Simulation summary

Q: What does HSE06 give for MnTiVTe4 (Cm) (remark: not the ground state; doubtful)?
A: The net magnetization is 0.87 Bohr magnetons per atom.

Q: What does LAK give for C9Si7 (P3m1) (remark: doubtful: it includes the strain energy of another functional's geometry)?
A: The formation energy per atom is 0.58 eV atom⁻¹.

Task: estimate the TASK result for Cd3CaO4 (Cmmm).
Answer: computed minimum direct band gap 1.468 eV

Task: estimate the PET-OMat-S (machine-learned potential) result for Ba3In2O6 (I4/mmm).
Answer: volume per atom 18.1 Å3/atom
When it is measured, the volume is 17.33 Å³/atom (diffraction).

Task: estimate the HSE12s result for LuTaSe4 (P2/c) (P = 1 GPa).
Answer: computed VBM–CBM gap 1.11 eV

Q: What does MACE-MPA-0 (machine-learned potential) give for KNa2YCl6 (R3) (remark: without LO-TO splitting)?
A: The highest optical phonon frequency at Γ is 247 cm⁻¹.

Task: estimate the Stillinger-Weber (force field) result for CdHg3S4 (R3m).
Answer: shear modulus (VRH average) 27.98 GPa, modulus of elasticity (Hill average) 73.64 GPa, elastic modulus C11 107.2 GPa, elastic modulus C12 47.57 GPa, elastic modulus C13 44.63 GPa and elastic modulus C33 111.5 GPa

Task: estimate the r2SCAN result for Ti3Ni4Ge4 (Immm) (P = 9 GPa).
Answer: volume per atom 13.1 Å3/atom

Q: What does r2SCAN give for CrFePt6 (P4/mmm)?
A: The net magnetization is 1.06 Bohr magnetons per atom.

Q: What does PBEsol give for Ca2LaYGa4Si4 (C2/m)?
A: The frequency of the lowest Γ-point optical mode (negative values denote imaginary frequencies) is 59.47 cm⁻¹.

Task: estimate the PBEsol result for ZrPd3Ge2Si2 (Pm) (constrained to the ZrCo3Ge2Si2 lattice).
Answer: ΘD (elastic) 300.1 K

Q: What does PBEsol give for TiSn3S7Se (R3m) (uniaxial strain ε = +2% along [0001])?
A: The conduction-band effective mass is 0.62 m_0.

Task: estimate the HSE06 result for MnPt3Pd (Imm2) (remark: not the ground state; doubtful).
Answer: volume per atom 15.2 Å3/atom

Q: What does LDA give for Zr4Al (I4/mmm)?
A: The density of states N(E) averaged over approximately EF ± 0.2 eV is 1.169 states/eV per atom.

Task: estimate the rVV10 result for Fe3SnTe2 (P63/mmc).
Answer: density 6.949 g cm⁻³, average distance from each atom to its closest neighbor 2.532 Å, cell parameter a 4.284 Å, c-axis length 16.28 Å and mean distance d_avg of the 3 nearest atoms from the Sn site 2.474 Å

Task: estimate the WC result for Ti3PtAu2 (P4/mmm) (constrained to the Sc3PtAu2 lattice).
Answer: density of states N(E) averaged over approximately EF ± 0.2 eV 1.804 states/eV per atom

Q: What does PBEsol give for ErV2 (P6/mmm)?
A: The B0 is 104 GPa.

Q: What does MACE-MPA-0 (machine-learned potential) give for ordered In0.75Ga0.25As0.75P0.25 (P4/mmm) (+1.2% biaxial strain parallel to (001))?
A: The E_strain is 2.703 meV/atom and the half-trace of the in-plane stress tensor (compression negative) is 1.600 GPa.

Task: estimate the SevenNet-l3i5+D3(BJ) (machine-learned potential) result for InGa6As3Sb4 (R3m).
Answer: volume per atom 26.6 Å3/atom

Q: What does LDA give for IrRhGe4 (P4/mmm) (constrained to the IrRhSn4 lattice)?
A: The density of states N(E) averaged over approximately EF ± 0.2 eV is 0.532 states/eV per atom.

Task: estimate the PBEsol result for NaGaSTe (Ima2) (P = 4.5 GPa).
Answer: directional harmonic mean hole mass ⟨1/mh*⟩⁻¹ 0.598 m_0

Q: What does r2SCAN give for V6WFe (Amm2) (+0.5% biaxial strain parallel to (001))?
A: The volume per atom is 13.1 Å3/atom.

Task: estimate the r2SCAN result for KNbSe2 (P6_3/mmc).
Answer: cell parameter a 3.613 Å, c-axis length 16.23 Å, density 5.246 g cm⁻³ and average distance from each atom to its closest neighbor 2.784 Å
Measurements on it find a = 3.48, c = 17.04 Å (diffraction).

Task: estimate the rVV10 result for C4HN5 (P2_1/c) (uniaxial strain ε = +1.5% along [100]).
Answer: directional harmonic mean hole mass ⟨1/mh*⟩⁻¹ 5.840 m_0

Q: What does r2SCAN give for V4CrMo (Cmmm)?
A: The density of states N(E) averaged over approximately EF ± 0.2 eV is 1.123 states/eV per atom, the shear modulus (VRH average) is 55.46 GPa, the modulus of elasticity (Hill average) is 153.3 GPa, the polycrystalline Poisson's ratio ν (Hill average) is 0.382, the longitudinal sound speed in the polycrystalline material is 6.298 km/s and the polycrystalline shear wave velocity is 2.751 km/s.

Task: estimate the optB88-vdW result for ordered Cs0.5Rb1.5PBr5 (Pmm2) (P = 0.5 GPa).
Answer: directional harmonic mean hole mass ⟨1/mh*⟩⁻¹ 1.806 m_0

Task: estimate the PBEsol result for HfNb5AlN7 (I4mm).
Answer: density of states N(E) averaged over approximately EF ± 0.4 eV 0.347 states/eV per atom

Q: What does r2SCAN give for CsLaSi2O6 (P4/mmm)?
A: The computed VBM–CBM gap is 2.13 eV.

Q: What does optB88-vdW give for strontium orthostannate (P2_1/c)?
A: The computed minimum direct band gap is 2.542 eV.
Experimentally, Sr2SnO4 (Cmce) has an optical gap of 4.6 eV (roughly, at an unstated temperature, by optical absorption).

Task: estimate the PET-OMat-S (machine-learned potential) result for RbKLiP (P63mc) (remark: doubtful: it relaxed to a cell whose proportions differ from the given one's by over 8%; without LO-TO splitting).
Answer: highest optical phonon frequency at Γ 294 cm⁻¹

Task: estimate the SevenNet-0 (machine-learned potential) result for Sr2Zn7Al (P-4m2).
Answer: shear modulus (VRH average) 11.74 GPa, modulus of elasticity (Hill average) 32.48 GPa, elastic modulus C11 58.65 GPa, elastic modulus C12 31.68 GPa, elastic modulus C13 44.40 GPa and elastic modulus C33 69.84 GPa

Q: What does r2SCAN give for InTa3Bi5 (P6/mmm)?
A: The volume per atom is 29.3 Å3/atom.